Calculated properties

* half-Heusler HfPdSn: r2SCAN+D3 formation energy -0.78 eV per atom
* TaMn2 in P63/mmc: PET-OMat (a learned potential that was trained on PBE), at its own relaxed structure and not DFT's formation energy -0.23 eV per atom; vs measured: formation enthalpy = -43 kJ/mol (give or take 0.026, by direct synthesis calorimetry)
* orthorhombic silicon disulfide in Ibam: PET-MAD (a learned potential that was trained on r2SCAN), at its own relaxed structure and not DFT's formation energy -0.75 eV per atom; vs measured: formation enthalpy = -250.6 kJ/mol, or -0.8658 eV/atom (298 K)
* Ba4Ge3S9Cl2 in P63: optB86b-vdW formation energy -1.50 eV per atom
* CsGeB3O7 in Pna21: r2SCANh formation energy -2.42 eV per atom
* barium hexaboride in Pm-3m: PBE0 formation energy -0.47 eV per atom; vs measured: formation enthalpy = -79.6 kcal/mol (298 K)
* NaSb in P21/c: PBE formation energy -0.34 eV per atom; vs measured: formation enthalpy = -15.8 kcal/mol (monoclinic, 298 K)
* Pt2Si in I4/mmm, on the r2SCAN structure: RPA formation energy -0.66 eV per atom; vs measured: formation enthalpy = -213 kJ/mol, or -0.737 eV/atom (298 K)
* triiron phosphide in I-4: vdW-DF2 formation energy -0.13 eV per atom; vs measured: formation enthalpy = -164 kJ/mol (298 K)
* Bi6Cu3S10I in Pnma: r2SCANh formation energy -0.39 eV per atom
* TlAgTe2 in I-4m2: HSEsol formation energy -0.02 eV per atom; vs measured: formation enthalpy = -62.1 kJ/mol (298 K, EMF)
* sodium peroxide in P-62m: optB88-vdW formation energy -1.29 eV per atom; vs measured: formation enthalpy = -510.9 kJ/mol (298 K)
* K2CuNbS4 in Fddd: r2SCAN formation energy -1.25 eV per atom
* osmium digermanide in C2/m: vdW-DF2 formation energy 0.14 eV per atom
* beta-GaS in P63/mmc: MS2 formation energy -0.68 eV per atom; vs measured: formation enthalpy = -46.4 kcal/mol (298 K, combustion calorimetry)
* LiEuPSe4 in Ama2: vdW-DF3-opt2 formation energy -0.90 eV per atom
* chromium(III) oxychloride in Pmmn: HSE06+D3 formation energy -1.98 eV per atom; vs measured: formation enthalpy = -566.47 kJ/mol, or -1.957 eV/atom (298 K)
* defect chalcopyrite HgIn2Te4: vdW-DF-cx formation energy -0.22 eV per atom
* B20 RuGe in P213: optB88-vdW formation energy -0.20 eV per atom
* strontium hexaboride in Pm-3m: HSE06+D3 formation energy -0.52 eV per atom; vs measured: formation enthalpy = -50.4 kcal/mol (298 K)
* Heusler Fe2MnSi: r2SCANh formation energy 0.01 eV per atom
* Ni2HfGa in Fm-3m: LAK formation energy -0.47 eV per atom
* lawrencite (ferrous chloride) in R-3m: PBEsol formation energy -0.73 eV per atom; vs measured: formation enthalpy = -341.8 kJ/mol (298 K, review of thermochemical data)
* YCd4O(BO3)3 in Cm: PBE0 formation energy -2.12 eV per atom